Simulation summary

CaCuVF6 [P-31c]; PBE+U; lattice constant a 5.438 Å; lattice constant c 9.857 Å
AsBa2BiCd2F2 [P4mm], -1% biaxial strain in the (001) plane; GGA-PBE; lattice constant a 4.530 Å; lattice constant c 9.974 Å; density 6.663 g/cm³; mean distance to the nearest neighbour 2.779 Å; shortest distance from Bi to its first shell of neighbours 2.998 Å; longest distance from Bi to its first shell of neighbours 2.998 Å
Al5As6Ga2InSb2 [Pm]; GGA-PBEsol; lattice constant a 5.828 Å; lattice constant b 4.140 Å; lattice constant c 16.56 Å; density 4.499 g/cm³; mean distance to the nearest neighbour 2.492 Å; β of the conventional cell 90.18 °
EuGe7Ir3 [R-3c]; PBE+U; lattice constant a 7.991 Å; lattice constant c 21.08 Å; vs experiment: a = 7.884, c = 20.758 Å (X-ray powder diffraction)
BaBiFeO6Sr [F-43m], at 2 GPa; GGA-PBEsol (remark: not the ground state); lattice constant a 8.142 Å; density 7.207 g/cm³; mean distance to the nearest neighbour 2.101 Å; shortest distance from Sr to its first shell of neighbours 2.884 Å; longest distance from Sr to its first shell of neighbours 2.884 Å; change in volume -1.343 %
O8Ti3V [P-4m2], at 5 GPa; GGA-PBE; lattice constant a 3.766 Å; lattice constant c 9.422 Å; density 4.008 g/cm³; mean distance to the nearest neighbour 1.920 Å; shortest distance from V to its first shell of neighbours 1.909 Å; longest distance from V to its first shell of neighbours 1.934 Å
HfSe4V [Pc]; GGA-PBEsol; lattice constant a 6.263 Å; lattice constant b 6.252 Å; lattice constant c 6.606 Å; density 7.030 g/cm³; mean distance to the nearest neighbour 2.446 Å; β of the conventional cell 95.17 °
Cu3GaIn2Se6 [P-4m2], +1% biaxial strain in the (001) plane; GGA-PBEsol; lattice constant a 4.084 Å; lattice constant c 16.85 Å; density 5.695 g/cm³; mean distance to the nearest neighbour 2.438 Å; shortest distance from Se to its first shell of neighbours 2.390 Å; longest distance from Se to its first shell of neighbours 2.614 Å
gamma-Ca2SiO4 [Pnma]; GGA-PBEsol; lattice constant a 11.20 Å; lattice constant b 6.727 Å; lattice constant c 5.071 Å; density 2.995 g/cm³; mean distance to the nearest neighbour 1.833 Å; shortest distance from Ca to another atom 2.281 Å; vs experiment: a = 11.211, b = 6.753, c = 5.074 Å (diffraction, on the paper's own axes), density 2.96 g/cm³ (γ, powder, X-ray diffraction)
Hf3Nb2C5 [R-3m], +0.8% biaxial strain in the (0001) plane; LDA; lattice constant a 3.220 Å; lattice constant c 38.92 Å; density 11.13 g/cm³; mean distance to the nearest neighbour 2.260 Å; shortest distance from Nb to its first shell of neighbours 2.232 Å; longest distance from Nb to its first shell of neighbours 2.252 Å
xifengite (Fe5Si3), +2% biaxial strain in the (0001) plane; GGA-PBE; lattice constant a 6.837 Å; lattice constant c 4.637 Å; density 6.430 g/cm³; mean distance to the nearest neighbour 2.345 Å; shortest distance from Fe to its first shell of neighbours 2.319 Å; longest distance from Fe to its first shell of neighbours 2.894 Å; vs experiment: Fe5Si3 (hexagonal P6_3/mcm, P63/mcm): a = 6.76, c = 4.736 Å (298 K, zero-pressure value of quadratic fit, high-pressure X-ray diffraction); unstrained Fe5Si3 (Mn5Si3 type, P63/mcm): density 6.46 g/cm³
TiSi [Cmmm]; GGA-PBE; lattice constant a 3.641 Å; lattice constant b 4.220 Å; lattice constant c 3.802 Å; density 4.318 g/cm³; mean distance to the nearest neighbour 2.632 Å; vs experiment: TiSi (Pnma): density 4.21 g/cm³ (X-ray)
CdZn2O3 [P63mc], +2.4% uniaxial strain along [0001]; GGA-PBEsol; lattice constant a 3.285 Å; lattice constant c 16.89 Å; density 6.125 g/cm³; mean distance to the nearest neighbour 1.997 Å; shortest distance from Zn to its first shell of neighbours 1.945 Å; longest distance from Zn to its first shell of neighbours 2.007 Å
LaFe2AsN [Cmcm], +1% biaxial strain in the (100) plane; GGA-PBEsol; lattice constant a 3.795 Å; lattice constant b 10.80 Å; lattice constant c 6.895 Å; density 7.977 g/cm³; mean distance to the nearest neighbour 2.070 Å; shortest distance from As to its first shell of neighbours 2.431 Å; vs experiment: LaFe2AsN (Cmcm): a = 3.799, b = 11.115, c = 7.187 Å (300 K, powder X-ray diffraction, on the paper's own axes)
LaO4Ta [P-4m2], at 2.5 GPa; GGA-PBEsol; lattice constant a 3.591 Å; lattice constant c 5.643 Å; density 8.759 g/cm³; mean distance to the nearest neighbour 2.157 Å; mean distance from the La site to its 4 nearest neighbours 2.282 Å
BaGa2As2 [P21/c], +2.4% biaxial strain in the (001) plane; GGA-PBE; lattice constant a 7.808 Å; lattice constant b 10.36 Å; lattice constant c 7.592 Å; density 5.149 g/cm³; mean distance to the nearest neighbour 2.713 Å; shortest distance from As to its first shell of neighbours 2.554 Å; vs experiment: BaGa2As2 (P21/c): a = 7.495 Å (single crystal, single-crystal X-ray diffraction, on the paper's own axes); unstrained BaGa2As2 (phase not stated): density 5.53 g/cm³ (200 K, calculated from X-ray cell)
AlAs6In5 [Cm], -2% uniaxial strain along [010]; GGA-PBEsol; lattice constant a 7.415 Å; lattice constant b 12.49 Å; lattice constant c 7.415 Å; density 5.406 g/cm³; mean distance to the nearest neighbour 2.551 Å; shortest distance from In to its first shell of neighbours 2.601 Å
Ga2MnO4 [Fd-3m]; PBE+U; lattice constant a 8.583 Å; vs experiment: a = 8.451 Å (powder diffraction)
GaGe2S5Sb [P3m1]; rev-vdW-DF2; lattice constant a 3.768 Å; lattice constant c 15.19 Å; density 4.419 g/cm³; mean distance to the nearest neighbour 2.607 Å
KMnTiO4 [Pmc21]; PBE+U; lattice constant a 2.947 Å; lattice constant b 11.34 Å; lattice constant c 10.61 Å
Ge2HfNi [Pmn21], -2.4% uniaxial strain along [001]; GGA-PBEsol; lattice constant a 3.893 Å; lattice constant b 6.014 Å; lattice constant c 5.271 Å; density 10.29 g/cm³; mean distance to the nearest neighbour 2.459 Å; shortest distance from Hf to its first shell of neighbours 2.622 Å
BiO3Ti [Pm-3m]; GGA-PBE; lattice constant a 3.966 Å; density 8.114 g/cm³; mean distance to the nearest neighbour 2.147 Å
NbO6Pb2Ti [P4/mmm]; GGA-PBEsol; lattice constant a 3.984 Å; lattice constant c 7.962 Å; density 8.554 g/cm³; mean distance to the nearest neighbour 2.131 Å
24R-SiC [R3m], -0.75% biaxial strain in the (0001) plane; GGA-PBEsol; lattice constant a 3.058 Å; lattice constant c 60.54 Å; density 3.259 g/cm³; mean distance to the nearest neighbour 1.876 Å; shortest distance from Si to its first shell of neighbours 1.875 Å; longest distance from Si to its first shell of neighbours 1.892 Å; vs experiment: unstrained SiC (21R (ccchcch stacking), R3m): a = 3.073, c = 52.78 Å (hexagonal axes); unstrained SiC (phase not stated): density 3.2 g/cm³ (fiber)
MoO8Sr4V [Cmmm]; PBE+U; lattice constant a 5.596 Å; lattice constant b 12.78 Å; lattice constant c 5.587 Å
S3Zr [P21/m], -2% biaxial strain in the (001) plane; r²SCAN+D3(BJ); lattice constant a 5.034 Å; lattice constant b 3.561 Å; lattice constant c 9.094 Å; density 3.848 g/cm³; mean distance to the nearest neighbour 2.332 Å; shortest distance from S to its first shell of neighbours 2.067 Å; vs experiment: S3Zr (P21/m): a = 5.134, b = 3.636, c = 9.003 Å (powder XRD, on the paper's own axes); unstrained S3Zr (monoclinic, P21/m): density 3.66 g/cm³ (298 K)
CrFe2O4 [Imma]; PBE+U; lattice constant a 6.095 Å; lattice constant b 6.102 Å; lattice constant c 8.430 Å
ordered GaTe0.5Se0.5 [P-6m2], at 3 GPa; PBE+D3(BJ); lattice constant a 3.866 Å; lattice constant c 15.51 Å; density 5.723 g/cm³; mean distance to the nearest neighbour 2.478 Å; shortest distance from Se to its first shell of neighbours 2.494 Å; longest distance from Se to its first shell of neighbours 2.494 Å
CCr6Cu2N [Fm-3m], +1.2% biaxial strain in the (111) plane; GGA-PBEsol; lattice constant a 7.542 Å; density 7.205 g/cm³; mean distance to the nearest neighbour 2.031 Å; shortest distance from Cr to its first shell of neighbours 1.877 Å; longest distance from Cr to its first shell of neighbours 1.894 Å; strain normal to the (111) plane -1.388 %
NiO, sheet; GGA-PBEsol; lattice constant a 3.774 Å; mean distance to the nearest neighbour 1.887 Å; height between the outermost atoms 0.029 Å
Ce [P63/mmc]; GGA-PBEsol (remark: doubtful); lattice constant a 3.079 Å; mean distance to the nearest neighbour 3.079 Å
Ag2Cu3 [R-3m]; r²SCAN; lattice constant a 2.744 Å; lattice constant c 32.25 Å; density 9.628 g/cm³; mean distance to the nearest neighbour 2.581 Å; shortest distance from Ag to its first shell of neighbours 2.716 Å; longest distance from Ag to its first shell of neighbours 2.953 Å